crystal; space group; system; theory; calculated Eg [eV]; observed
MgCdO2; P4/mmm; -; revPBE+D3(BJ); 0.39; -
α-HGaO2; Pnma; -; HSE06@PBE; 5.41; HGaO2 (Pnma): band gap 4.9 eV (nanostructure, UV-vis absorption)
HgCd2S2Se (11-20) surface; P3m1; 4.3 Å film; PBE; 1.72; -
GaAlN2; P3m1; (11-20) surface, 9.5 Å film; PBEsol; 2.25; -
SnGe3Se2S2; Pm; -; r2SCAN; 0.00; -
cubic SrHfO3; -; -; PBE; 3.74; band gap 6.1 eV (cubic perovskite)
PbSnO2 (11-20) surface; R3m; 7.6 Å film; HSE06@PBE; 2.04; -
TlInS2; I222; -; vdW-DF; 0.71; TlInS2 (layered, C2/c): band gap 2.28 eV (fundamental absorption edge)